Calculated properties

## CsCl-type LuAg
PBEsol results
bulk modulus: 85 GPa

## AlBAs$_2$ [P$\bar{4}$m2, #115]
PBEsol results
bulk modulus: 96 GPa

## B2 TaMo, at the lattice parameters of WMo
LDA results
bulk modulus: 312 GPa

## RhCuAl$_2$ [P3m1, #156]
PET-MAD-S 1.6 (machine-learned potential) results
bulk modulus: 123 GPa

## RuZr$_3$N$_4$ [I4/mmm, #139]
MACE-MPA-0 (machine-learned potential) results
bulk modulus: 227 GPa

## atokite (Pd$_3$Sn)
rev-vdW-DF2 results
bulk modulus: 149 GPa

## In$_2$GaN$_3$ [P$\bar{3}$m1, #164]
PBEsol results
bulk modulus: 191 GPa

## TiWN [P4/nmm, #129]
PET-MAD-S 1.6 (machine-learned potential) results
bulk modulus: 217 GPa

## NaCl-type ScSb, at 1.5 gigapascals
PBEsol results
bulk modulus: 78 GPa
experiment: ScSb (Fm-3m): bulk modulus 58 GPa (powder, synchrotron X-ray diffraction under pressure)

## B2 IrAl [Pm-3m]
PBE results
bulk modulus: 230 GPa

## GaAl$_2$P$_2$As [I$\bar{4}$m2, #119]
PET-MAD-S 1.6 (machine-learned potential) results
bulk modulus: 74 GPa

## half-Heusler MgPtSb [F-43m]
LDA results
bulk modulus: 109 GPa

## alpha-Zr, at 1.5 gigapascals
PBEsol results
bulk modulus: 103 GPa
experiment: Zr (P63/mmc) at ambient pressure: bulk modulus 94.9 GPa (298 K)

## AlGa3P4 [P-43m]
PET-OMAD-S (machine-learned potential) results
bulk modulus: 79 GPa

## NiCuAl [Imm2, #44]
PET-OMAD-S (machine-learned potential) results
bulk modulus: 152 GPa

## RuPtAgAl [F$\bar{4}$3m, #216]
PET-OMAD-S (machine-learned potential) results
bulk modulus: 199 GPa

## rock-salt NaF [Fm$\bar{3}$m, #225]
LDA results
bulk modulus: 63 GPa
experiment: bulk modulus 46.5 GPa (NaCl structure, 298 K, adiabatic)

## stannite-type Cu$_2$ZnGeSe$_4$
PBEsol results
bulk modulus: 70 GPa

## rock-salt BaSe [Fm-3m]
PBEsol results
bulk modulus: 40 GPa
experiment: bulk modulus 43.4 GPa

## MgZn$_3$O$_4$ [Pm$\bar{3}$m, #221]
PET-OMAD-S (machine-learned potential) results
bulk modulus: 173 GPa

## AgAuSn2 [P-3m1]
PBEsol results
bulk modulus: 80 GPa

## Si2N2O [Cmc21]
PET-OMAD-S (machine-learned potential) results
bulk modulus: 127 GPa

## TiNb$_2$ [P$\bar{3}$m1, #164], at the lattice parameters of TiW$_2$
PBEsol results
bulk modulus: 219 GPa

## TiTaAl$_2$ [Pmmm, #47]
PET-OMat-S (machine-learned potential) results
bulk modulus: 129 GPa

## Ti2RhCu [P4mm]
PBEsol results
bulk modulus: 166 GPa

## rock-salt ZrC
PBEsol results
bulk modulus: 237 GPa
experiment: bulk modulus 206 GPa (298 K)

## zinc-blende AlP [F$\bar{4}$3m, #216], at 8 gigapascals
PBEsol results
bulk modulus: 118 GPa
experiment: AlP (F-43m) at ambient pressure: bulk modulus 95 GPa

## zinc-blende CdS [F$\bar{4}$3m, #216]
PET-OMAD-S (machine-learned potential) results
bulk modulus: 60 GPa
experiment: CdS (P63mc): bulk modulus 61.5 GPa

## AuAgCd$_2$ [Fm$\bar{3}$m, #225]
PET-OMAD-S (machine-learned potential) results
bulk modulus: 100 GPa

## rock-salt SrO [Fm$\bar{3}$m, #225]
PBEsol results
bulk modulus: 94 GPa
experiment: bulk modulus 90.6 GPa (isothermal, powder XRD compression)

## CaGaSiH [P3m1, #156]
PBEsol results
bulk modulus: 60 GPa

## TiVC$_2$ [P$\bar{4}$m2, #115]
PET-MAD-S 1.6 (machine-learned potential) results
bulk modulus: 199 GPa